First-principles data

crystal  symmetry  functional  bulk modulus [GPa]  experiment
Cd4ZnSe5  I-4m2  SevenNet-0 (machine-learned potential)  47  -
3C-silicon carbide  -  r²SCAN  227  bulk modulus = 221 GPa (zinc-blende (B3, 3C), powder, 300 K, in situ synchrotron XRD)